DFT results

Within r2SCAN, ordered Ta0.25Nb0.75N [Pmm2, orthorhombic] is found to have a lattice constant a of 2.965 Å, a lattice constant b of 5.592 Å, a lattice constant c of 5.139 Å, a density of 10.05 g/cm³ and a mean distance to the nearest neighbour of 2.204 Å.
Within MACE-MPA-0 (machine-learned potential), Ce2CoRuSi2 [P-4m2] is found to have a lowest optical phonon at the zone centre (negative if imaginary) of 77.74 cm⁻¹.
Within WC, Mg2SiTe4 [I-42m] (remark: doubtful: the differences between the cells may be largely numerical noise or rounding) is found to have a shear modulus (Hill average) of 9.00 GPa, a Young's modulus (Hill average) of 24.31 GPa, an elastic constant C11 of 47.87 GPa, an elastic constant C12 of 15.97 GPa, an elastic constant C13 of 25.37 GPa and an elastic constant C33 of 25.62 GPa.
Within MACE-MPA-0 (machine-learned potential), Al4BiPSb2 [I-42m, tetragonal] is found to have a formation energy of -0.15 eV/atom.
SrCaFe2O4 [I4/mmm] was studied in PET-OMat-S (machine-learned potential), where its bulk modulus equals 100 GPa.
Co5Fe2Zn [I4/mmm, tetragonal] was studied in optPBE-vdW, where its density of states within about 0.2 eV of the Fermi level equals 0.965 states/eV per atom, its spin polarisation near the Fermi level equals -69.23 % and its largest spin moment on one atom equals 2.642 μB.
Within PET-OMAD-S (machine-learned potential), In2O3 [C2/m] (at 8 GPa) is found to have a volume of 11.8 Å³/atom. In experiments on In2O3 (R-3c) at ambient pressure, the volume is 12.61 Å³/atom (diffraction).
Within r2SCAN+SOC, ordered Y2Se0.5Te2.5 [C2/m, monoclinic] (under biaxial strain of +2.4% in the (010) plane) is found to have a density of states within about 0.2 eV of the Fermi level of 0.077 states/eV per atom.
Br4Rb2S [I4/mmm, tetragonal] was studied in HSE06, where its mean electron effective mass equals 0.70 m_e.
Within SOGGA11, Co3NiV2 [C2, monoclinic] is found to have a formation energy of -0.11 eV/atom.
C2N2Te [Cmce, orthorhombic] was studied in rVV10, where its mean electron effective mass equals 1.09 m_e.
YAG (Al5O12Y3) was studied in r2SCAN (remark: without LO-TO splitting), where its highest zone-center phonon frequency equals 867 cm-1. Experimentally, it has a highest zone-centre phonon of 857 cm⁻¹ (garnet, powder, 300 K, Raman spectroscopy).